Ag2CdSiSe4 (I-42m), +1% uniaxial strain along [001] | B3LYP+SOC (remark: without LO-TO splitting) | top zone-centre optical mode: 393 cm⁻¹
Rb5NaO2Te (P4/mmm, no. 123) | HSE | calculated lowest direct band-gap energy E_dir: 1.630 eV
Sr4ZnTl (P4/mmm, no. 123) | MACE-MPA-0 (machine-learned potential) | volume per atom: 39.5 Å3/atom
BaLaF5 (C2/c, no. 15) | HISS+SOC | calculated band gap: 10.29 eV
PbCdSTe (Cm) | GGA-PBEsol (remark: without LO-TO splitting) | top zone-centre optical mode: 217 cm⁻¹
SrMg2As2O8 (R-3) | GGA-PBEsol | E_form: -2.16 eV per atom
Ta3Sn2PbSe6 (P-62m, no. 189) | r²SCAN | density: 8.413 g/cc | avg. NN distance r_NN: 2.694 Å | lattice parameter along the a axis: 5.976 Å | unit-cell edge length c: 9.326 Å | mean Sn–neighbor distance (2 nearest neighbors): 2.999 Å | mean Pb–neighbor distance (2 nearest neighbors): 3.020 Å
AlCoRuNi (Pmmm) | r²SCAN | density of states within about 0.2 eV of the Fermi energy: 0.493 states/eV per atom | ⟨v_F⟩: 3.660 10⁵ m/s | spin polarization near the Fermi level: -39.15 % | largest single-site spin moment (m_max): 2.191 Bohr magnetons
LaPdAuZn (R3m, no. 160) | DFT-LDA | volume per atom: 20.2 Å3/atom
t-HfO2, biaxially strained by -1.2% in the (001) plane | HSE06+BSE | n(589 nm) with excitonic effects: 2.246 [experimental value: unstrained HfO2 (phase not stated): refractive index = 1.95 (infrared)]
Mg2AsP7 (P1, no. 1), biaxially strained by +1% in the (001) plane | GGA-PBEsol | lowest optical-branch frequency at the BZ center (negative for an imaginary mode): 108.6 cm⁻¹
Li2CrOF5 (Cm, no. 8) | r²SCAN | volume per atom: 11.1 Å3/atom
Al2B5N6P (R3m, no. 160) | PET-MAD-S 1.6 (machine-learned potential) | volume per atom: 8.0 Å3/atom
Li2ThGeSe4 (P2/m, no. 10) | GGA-PBEsol | volume per atom: 22.7 Å3/atom
NaBi2TaO6 (R3, no. 146) | SevenNet-l3i5 (machine-learned potential) | volume per atom: 15.0 Å3/atom
PdIn (Pm-3m, no. 221), ε = +2.25% along [111], all other strain components zero | SOGGA | lowest optical-branch frequency at the BZ center (negative for an imaginary mode): 130.2 cm⁻¹
TaGaB (P21/m) | r²SCAN | volume per atom: 12.5 Å3/atom
chalcopyrite CdGeP2 (I-42d) | DFT-LDA | volume per atom: 21.5 Å3/atom [experimental value: volume = 22.15 Å³/atom (diffraction)]
Ru2Ga3 (I4/mmm) | r²SCAN | bulk resistivity × MFP, c direction: 20.65 10⁻¹⁶ Ω m²
IrCuGaAl (Cmme, no. 67) | optB88-vdW | density of states within about 0.2 eV of the Fermi energy: 0.094 states/eV per atom
CeCuOSe (P4/nmm, no. 129) | PBEsol+SOC | net spin moment: 0.23 μB per atom
Ta2TiWC3 (R3m, no. 160) | r²SCAN | density: 12.75 g/cc | avg. NN distance r_NN: 2.150 Å | lattice parameter along the a axis: 3.083 Å | unit-cell edge length c: 29.90 Å | mean distance d_avg of the 6 nearest atoms from the Ti site: 2.179 Å
CsKPdO2 (C2/m, no. 12) | GGA-PBEsol (remark: doubtful) | hole effective mass (harmonic mean over directions): 1.580 m₀
BeLiAgGeS4 (I-4, no. 82) | evGW0@PBEsol | calculated band gap: 2.87 eV
Ag4TiTe4 (I-42m, no. 121) | TASK | electron effective mass: 0.91 m₀
MgHgZn2Se4 (P-4m2, no. 115), biaxially strained by -4.5% in the (001) plane | WC | energy difference ΔE with respect to the unstrained lattice: 16.52 meV atom⁻¹ | half-trace of the in-plane stress tensor (compression negative): -2.480 GPa
NaSr2LaSe4 (P2/m, no. 10), in the unit cell of NaSr2LaS4 | PET-OMAD-S (machine-learned potential) | lowest optical-branch frequency at the BZ center (negative for an imaginary mode): 46.29 cm⁻¹
Ti4ZnInO2 (P-6m2, no. 187), biaxially strained by -2.4% in the (10-10) plane | PET-OMAD-S (machine-learned potential) | volume per atom: 13.0 Å3/atom
stannite Ag2ZnGeSe4 | PET-OMAD-S (machine-learned potential) | E_form: -0.26 eV per atom
Mn2Al3 (I4/mmm) | PET-OMat-S (machine-learned potential) | frequency of the highest optical mode at Γ in the computed cell: 379.0 cm⁻¹
InBiSe4 (P2/c, no. 13) | HSE | E_form: -0.29 eV per atom
Tl2HfCl2Br4 (C2/m, no. 12) | HSE | calculated band gap: 4.23 eV